DFT results

At the DFT-r2SCAN level, zinc-blende GaN (110) (F-43m, No. 216) (d$_{slab}$ = 9.6 Å) (remark: doubtful: it includes the strain energy of another functional's geometry) shows a specific surface energy of 1.98 J/m2.

According to DFT (LDA), the point defect Ge$_{\mathrm{Ga}}$ in GaInN$_{2}$ (R3m, No. 160) (substitution level 1/7) (remark: doubtful: it includes the strain energy of another functional's geometry) has a ΔE$_{sub}$ of 1.07 eV.

According to rSCAN, a 2D sheet of GaIn$_{2}$Al$_{3}$Te$_{3}$Se$_{3}$ (remark: doubtful: it includes the strain energy of another functional's geometry) has an E$_{f}$ of -0.62 eV/atom.

At the DFT-PBEsol level, L12 FeNi$_{3}$ (111) (d$_{slab}$ = 6.0 Å) shows a work function of 5.16 eV.

At the rSCAN level, K2Pb2Si2O7 (P-3) shows a calculated widest DOS gap near the Fermi level E$_{F}$ of 3.447 eV and a calculated HOMO-LUMO gap of 3.447 eV.

At the DFT-PBE level, the point defect As$_{\mathrm{N}}$ (site 4 of 4) in ZrHf$_{4}$CN$_{4}$ (R3m, No. 160) (with 25% arsenic) shows an average DOS within approximately ±0.4 eV of the Fermi level of 0.332 states/eV per atom.

At the DFT (LDA) level, NbSeTe (P-3m1, No. 164) shows an average DOS within approximately ±0.2 eV of the Fermi level of 1.004 states/eV per atom.

According to PET-MAD-S 1.6 (machine-learned potential), beta-PbF$_{2}$ has a VRH shear modulus G of 25.21 GPa, a VRH Young's modulus of 67.96 GPa, an elastic tensor component C$_{11}$ of 110.2 GPa, an elastic tensor component C$_{12}$ of 56.38 GPa, an elastic tensor component C$_{44}$ of 24.13 GPa and a ν$_{H}$ of 0.348. As measured, it has a shear modulus of 22.7 GPa (β), a Young's modulus of 60.6 GPa (β), a C11 of 88.8 GPa (fluorite, single crystal), a C12 of 47.2 GPa (fluorite, single crystal), a C44 of 24.54 GPa (fluorite, single crystal) and a Poisson's ratio of 0.33 (β).

At the DFT-PBEsol level, R8 Ge (10-10) (H-terminated 9.3 Å slab) shows a γ (relative to bulk and molecular H$_{2}$) of 0.417 J/m2.

According to RPBE, the (111) surface of Pd (Fm-3m) (13.4 Å film) has a work function of 5.06 eV. As measured, it has a work function of 5.55 eV ((111) face).

According to DFT-HSE06, Al$_{2}$AsP (P3m1, No. 156) has a calculated widest DOS gap near the Fermi level E$_{F}$ of 2.319 eV and a calculated HOMO-LUMO gap of 2.319 eV.

According to DFT-r2SCAN, a neutral Mg vacancy (site 2 of 2) in Mg2TiGeO6 (R3) (40-atom cell) has a calculated widest DOS gap near the Fermi level E$_{F}$ of 3.551 eV and a calculated HOMO-LUMO gap of 0.000 eV.